DFT results

* Sc3AlN4 in C2/m: DFT-PBEsol volume per atom 10.5 Å³/atom
* HfSi in Cmcm: DFT-PBE ρ 8.536 g/cm^3, avg. NN distance rNN 2.723 Å, lattice parameter a 3.741 Å, b-axis lattice constant 6.457 Å, c-axis lattice parameter 6.655 Å, ⟨d⟩ from the Hf site to its 10 NNs 3.046 Å; vs experiment: HfSi (FeB type, Pnma): density = 10.27 g/cm³
* MoTe2, 2D sheet: DFT-PBEsol EA 3.73 eV
* wurtzite InAs, +2% axial strain in the [1-100] direction: DFT-PBE mean transverse normal strain -0.526 %
* Sn2Si3Ge5 in C2: DFT-PBEsol computed bandgap 0.43 eV
* CdTl2SnSb4 in Cm: DFT-PBEsol (remark: doubtful) electronic DOS in a window of about ±0.2 eV centered on the Fermi energy 0.097 states/eV per atom
* Zn3As2 in Pn-3m, at a pressure of 1.5 GPa: DFT-PBEsol volume per atom 19.5 Å³/atom; vs experiment: Zn3As2 (Pn-3m) at ambient pressure: volume = 19.61 Å³/atom (diffraction)
* BaPbZr2O6 in Amm2: DFT-PBEsol ρ 7.102 g/cm^3, avg. NN distance rNN 2.160 Å, lattice parameter a 8.318 Å, b-axis lattice constant 5.882 Å, c-axis lattice parameter 5.954 Å, ⟨d⟩ from the Pb site to its 12 NNs 2.967 Å
* TiWC in P3m1, at a pressure of 10 GPa: DFT (r2SCAN) (remark: without LO-TO splitting) top zone-centre optical mode 710 cm^-1
* InGa2P3 in Imm2, constrained to the InGa2As3 lattice: DFT (r2SCAN) computed Eg^dir 0.888 eV
* Ba2TiSnO6 in Amm2: HSEsol computed Eg^dir 4.199 eV
* LiNi3Cu3Sn in Amm2, -2.4% biaxial strain in (100), no Poisson relaxation: DFT (LDA) electronic DOS in a window of about ±0.2 eV centered on the Fermi energy 0.433 states/eV per atom, strain energy per atom 16.62 meV per atom, mean in-plane normal stress in the tension-positive convention -10.22 GPa
* Sr2NiAl6O12 in R-3: PBE+U maximum site-projected spin moment 1.790 μ_B
* CuZr in Cm, -2.4% biaxial strain in the (100) plane: DFT-PBE computed bandgap 0.00 eV
* WReSe3Te in P3m1, at 6 GPa: r2SCAN+D3(BJ) volume per atom 19.8 Å³/atom
* In4PAs2Sb in Cm: DFT-PBE lowest zone-center optical phonon frequency (negative if imaginary) 37.02 cm^-1
* Ge5Si9 in R3m: MACE-MPA-0 (machine-learned potential) volume per atom 21.4 Å³/atom
* InYO3 in P3m1: MACE-MPA-0 (machine-learned potential) ΔEf -2.60 eV/atom
* In in I41/amd: DFT-PBE electronic DOS in a window of about ±0.2 eV centered on the Fermi energy 0.563 states/eV per atom, Fermi-surface average of vF 12.54 10⁵ m/s
* Cd2SiGeO6 in R-3: PBE+rVV10L electron effective mass m* 0.23 m_e
* Cd2SSe in Pm: PET-MAD-S 1.6 (machine-learned potential) ΔEf -0.79 eV/atom
* RuNi2Ge in Fm-3m, on the lattice of RuNi2Sn: DFT-PBEsol electronic DOS in a window of about ±0.2 eV centered on the Fermi energy 1.406 states/eV per atom, Fermi-surface average of vF 1.875 10⁵ m/s, electron spin polarization in an energy window around EF -28.43 %, maximum site-projected spin moment 0.590 μ_B
* SrTi2GeO6 in P4/mmm: DFT-PBEsol modulus of rigidity (Hill average) 95.90 GPa, E_Hill 246.5 GPa, second-order elastic constant C11 335.4 GPa, second-order elastic constant C12 123.1 GPa, second-order elastic constant C13 114.2 GPa
* Sn2S3Se in P3m1, biaxial ε∥ = -3.6%, (0001) plane: r2SCAN+D3(BJ) volume per atom 22.6 Å³/atom
* pyrite-type RuTe2, biaxial ε∥ = +2%, (001) plane: PBE+rVV10L (remark: doubtful: the gap is so narrow that the bands may be crossed or inverted) computed Eg^dir 0.335 eV
* Ti in Fm-3m: AM05 bulk modulus 118 GPa; vs experiment: Ti (P63/mmc): bulk modulus = 105.1 GPa (300 K)
* In2GaSb2P in Cm: PET-MAD-S 1.6 (machine-learned potential) (remark: without LO-TO splitting) top zone-centre optical mode 332 cm^-1
* CdCuF3 in P2/m: DFT-PBE electron effective mass m* 0.83 m_e
* K4ZnPAs in R3m: DFT-PBE lattice parameter a 5.732 Å, c-axis lattice parameter 26.72 Å, ρ 2.147 g/cm^3, avg. NN distance rNN 2.888 Å
* LaLuAl2O6 in I-42m, at a pressure of 6 GPa: DFT-PBE lowest zone-center optical phonon frequency (negative if imaginary) -146.7 cm^-1
* YCoO3 in R3c: SCAN hole effective mass (harmonic mean over directions) 2.291 m_e
* Hf3VO8 in Amm2: DFT-PBE ΔEf -3.13 eV/atom